Simulation summary

Compound  Space group  Case  Functional  Remark  Result  lab value
TiSn2S2Se4  Cm  -  HSE06+D3(BJ)  -  computed maximum bandgap in the neighbourhood of the Fermi energy 0.712 eV; computed HOMO-LUMO energy gap ΔE_HL 0.712 eV  -
ZrAuInSn  Pmmm  Zr_Au^0, supercell size: 32 atoms, reference: pure elements  HSE06  doubtful: it includes the strain energy of another functional's geometry  energy of formation 0.55 eV  -
Mn2AsSb  P-6m2  -  r2SCAN  -  unit-cell parameter a 3.925 Å; length of lattice vector c 5.900 Å; crystal density 6.467 g cm⁻³; average nearest-neighbor distance ⟨d_NN⟩ 2.681 Å; shortest interatomic distance 2.656 Å  -
CsCl-type ScCo  -  Hf_Sc, sublattice concentration 1/16  PBEsol+DMFT  -  maximum PM-phase persistent d-shell moment 0.208 μ_B; maximum instantaneous local moment of a d shell 1.365 μ_B  -
(010)-oriented TiSi3C4 surface  Cm  film 7.8 angstroms in thickness  LDA  -  ionisation energy 5.13 eV  -
ilmenite-type magnesium metagermanate  -  Co_Mg, sublattice concentration 1/8  HSE06  -  computed maximum bandgap in the neighbourhood of the Fermi energy 4.640 eV; computed HOMO-LUMO energy gap ΔE_HL 4.640 eV; total spin magnetic moment of the cell 3 μ_B; maximum spin magnetic moment on a single atom 2.667 μ_B  undoped MgGeO3 (Pbca): optical gap 5.68 eV (polycrystal, 295 K, diffuse reflectance)
1T-HfTe2  P-3m1  K substituting for Hf, 1 in 9  rVV10  -  ΔE_sub 2.32 eV  -
La2Ni4AlP3  P-4m2  Al_P^0 (4-fold site), supercell size: 30 atoms, reference: pure elements  PET-OMAD-S (machine-learned potential)  -  energy of formation 0.92 eV  -
Ca5MnP4  Cm  Mn_Ca^0 (site 3 of 5), simulation box of 30 atoms  HSE06  not the ground state  computed maximum bandgap in the neighbourhood of the Fermi energy 1.417 eV; computed HOMO-LUMO energy gap ΔE_HL 1.417 eV; total spin magnetic moment of the cell 20 μ_B; maximum spin magnetic moment on a single atom 4.608 μ_B  -
(10-10)-oriented ZrCoC surface  P-62m  film 20.6 angstroms in thickness  r2SCAN+rVV10  -  density of states N(E) averaged over approximately E_F ± 0.2 eV 0.259 states/eV per atom; DOS spin polarization near E_F -18.46 %; maximum spin magnetic moment on a single atom 1.589 μ_B  -
Ba2Ga3Sn  Pmm2  Zn_Sn, sublattice concentration 1/4  r2SCAN  -  density of states N(E) averaged over approximately E_F ± 0.4 eV 0.487 states/eV per atom  -
(010)-oriented Pd4Ni2Ge2Si surface  Amm2  film 10.9 angstroms in thickness  HISS  -  density of states N(E) averaged over approximately E_F ± 0.2 eV 0.242 states/eV per atom  -
MgLaPdSi2  I-4m2  Sn_Si, sublattice concentration 1/10  HSE06  -  density of states N(E) averaged over approximately E_F ± 0.4 eV 0.211 states/eV per atom  -
FeAl  Pm-3m  Au substituting for Fe, 1 in 16  PBEsol  -  density of states N(E) averaged over approximately E_F ± 0.4 eV 1.041 states/eV per atom; DOS spin polarization near E_F -53.45 %; total spin magnetic moment of the cell 8.871 μ_B; maximum spin magnetic moment on a single atom 0.826 μ_B  -
VPd5As  P4/mmm  -  r2SCAN  -  density of states N(E) averaged over approximately E_F ± 0.4 eV 0.511 states/eV per atom; DOS spin polarization near E_F 56.92 %; maximum spin magnetic moment on a single atom 2.079 μ_B  -
Mg14ZrNi  P-6m2  V_Mg^0 (next to 12 Mg), supercell size: 32 atoms, reference: pure elements  PBEsol  -  energy of formation 0.79 eV  -
Zn2Sn2GeO8  C2/m  (100) surface, 15.6 Å film  HSE06@PBE  -  computed E_gap 3.44 eV  -
orthorhombic SrCuO2  -  Rb_Sr, sublattice concentration 1/8  BEEF-vdW  -  density of states N(E) averaged over approximately E_F ± 0.4 eV 0.173 states/eV per atom  -
fluorite-type cobalt disilicide  Fm-3m  Ga_Co, sublattice concentration 1/8  OFR2  doubtful: it includes the strain energy of another functional's geometry  ΔE_sub 2.45 eV  -
Pd5Au4Ag2  P-1  -  r2SCAN  -  unit-cell parameter a 4.917 Å; b-axis lattice constant 4.945 Å; length of lattice vector c 7.486 Å; crystal density 14.30 g cm⁻³; average nearest-neighbor distance ⟨d_NN⟩ 2.815 Å; shortest interatomic distance 2.814 Å  -
MnCu2Ga  P4/mmm  -  r2SCAN  -  unit-cell parameter a 3.691 Å; length of lattice vector c 3.765 Å  -
MnPdGa2  P4/mmm  -  PBEsol  -  minimum optical phonon frequency ω_min at the Γ point (imaginary modes negative) 88.93 cm⁻¹  -
δ-Pd2Al3  P-3m1  substitutional vanadium on the Pd site, sublattice concentration 1/18  r2SCAN  doubtful: the k-mesh, or the interpolation on it, may be too coarse  unit-cell parameter a 4.231 Å; length of lattice vector c 5.160 Å  -
AgHg2BSe4  I-4  -  LDA  -  ΔE_f -0.12 eV atom⁻¹  -
In5P2AsSb2  F222  Fe substituting for In (next to 4 Sb), 1 in 15  r2SCAN+rVV10  doubtful: the moment doesn't fit the electron count, so bands are partly filled on this k-mesh  total spin magnetic moment of the cell 3.667 μ_B; maximum spin magnetic moment on a single atom 3.205 μ_B  -
Cd3Zn4S3Te4  R3m  Bi_S (site 2 of 3), sublattice concentration 1/9  HSE06  -  computed HOMO-LUMO energy gap ΔE_HL 0.000 eV  -
LaNi2BiAs  P4/nmm  (100) surface, 6.6 Å film  HSE06  doubtful: it includes the strain energy of another functional's geometry  surface formation energy 0.93 J m-2  -
Hf2FeIr  P4/mmm  Fe_Ir^0, simulation box of 32 atoms  LDA  -  density of states N(E) averaged over approximately E_F ± 0.4 eV 0.714 states/eV per atom; DOS spin polarization near E_F 26.95 %; maximum spin magnetic moment on a single atom 0.868 μ_B  -
In8P3As5  P3m1  Hg_In (site 3 of 8), sublattice concentration 1/24  PBEsol  doubtful  total spin magnetic moment of the cell 0.106 μ_B; maximum spin magnetic moment on a single atom 0.012 μ_B  -
Ti2Ir6B  P4/mmm  Ir_Ti^0, simulation box of 36 atoms  GAM  -  density of states N(E) averaged over approximately E_F ± 0.4 eV 0.642 states/eV per atom  -
NiBiTe  Pmn21  Al substituting for Ni, 1 in 8  r2SCAN+rVV10  -  ΔE_sub 0.30 eV  -
Cu3AsSe4  I-42m  Na substituting for Cu (site 2 of 2), 1 in 15  HSE06  -  density of states N(E) averaged over approximately E_F ± 0.4 eV 0.040 states/eV per atom  -